Computed values

Sr2SbNO3 [Cmcm, No. 63] by r²SCAN => atomic volume 14.7 A^3/atom
V2Sn3Se10 [C2/m, No. 12] by rVV10 => DOS within ~0.4 eV of EF 0.631 states/eV per atom, spin polarization ratio near the Fermi energy 40.44 %, largest on-site spin moment 1.045 μB
V4CrMn [P4/mmm, No. 123] by PBEsol => DOS within ~0.4 eV of EF 0.886 states/eV per atom
NbWMo2Se8 [Cm, No. 8], neutral selenium-site vacancy (V_Se) (site 4 of 8), 24-atom cell by r²SCAN+rVV10 => DOS within ~0.4 eV of EF 0.376 states/eV per atom
Mg3Pt12Ge [P4/mmm, No. 123], neutral magnesium on the platinum site (Mg_Pt) (site 3 of 5), 32-atom cell by HSE06 => DOS within ~0.4 eV of EF 0.506 states/eV per atom
ZrSnPtSe5S [Cm, No. 8] by r²SCAN+rVV10 => electron effective mass 0.80 m_e
lanthanum copper oxytelluride [P4/nmm, No. 129], neutral tellurium-site vacancy (V_Te), 32-atom cell by evGW@r²SCAN => computed largest eigenvalue gap in the neighborhood of the Fermi level 2.358 eV, computed highest occupied to lowest unoccupied eigenvalue gap 2.358 eV [measured: undoped LaCuOTe (P4/nmm): band gap 2.31 eV (293 K, optical absorption edge)]
Nb3Ti5C8 [R3m], B substituting for C (site 2 of 8), 4.17% B by r²SCAN => cell parameter a 3.112 Å, cell parameter along the c axis 60.78 Å, mean dopant–neighbour distance over the 6 closest atoms 2.239 Å, relative change in volume per atom 0.395 %
PtSnTe [Pca21, No. 29], neutral platinum on the tellurium site (Pt_Te), 24-atom cell by AM05 => DOS within ~0.4 eV of EF 0.215 states/eV per atom
Ta3O7F [Cmmm, No. 65], (010)-oriented surface, 16.0 Å film by LDA => electron affinity (EA) 3.67 eV
ZrMoSi [Pnma, No. 62], (010)-oriented surface, 5.2 Å film by vdW-DF-C09 (remark: doubtful: it includes the strain energy of another functional's geometry) => surface energy per unit area 3.02 J/m²
LaRh2Zn5 [Immm, No. 71], (010)-oriented surface, 7.5 Å film by HSEsol => workfunction 3.93 eV